Measurements on TaP (I41md) at ambient pressure find a band gap of 0 eV (metallic, no gap). GGA-PBEsol gives TaP (P-6m2, no. 187) (under an applied pressure of 10 GPa) a calculated electronic band gap of 0.00 eV.

LAK predicts that ε-FeSi-type NiSi has a density of states within about 0.2 eV of the Fermi energy of 0.323 states/eV per atom.

Experiment gives InF3 (R-3c) a refractive index of 1.453 (at 589 nm, only one index listed). GGA-PBE predicts that InF₃ (R-3c, no. 167) has a lowest optical phonon frequency at Γ (imaginary shown as negative) of 87.85 cm-1, an average high-frequency dielectric constant of 2.289, an isotropically averaged refractive index n(λ → ∞) of 1.513 and a birefringence n_∥ − n_⊥ relative to the optic axis of 0.011.

rev-vdW-DF2 gives MoReS₂Se₂ (P-6m2, no. 187) a V/N of 18.7 Å3/atom.